Benchmark for ZrCuGeAs (P4/nmm)

### Lattice constant c
| source | value | notes |
|---|---|---|
| DFT-r2SCAN | 9.665 Å | calculated |
| measured | 9.564 Å | single crystal, single-crystal X-ray diffraction |

### Lattice constant a
| source | value | notes |
|---|---|---|
| DFT-r2SCAN | 3.712 Å | calculated |
| measured | 3.716 Å | single crystal, single-crystal X-ray diffraction |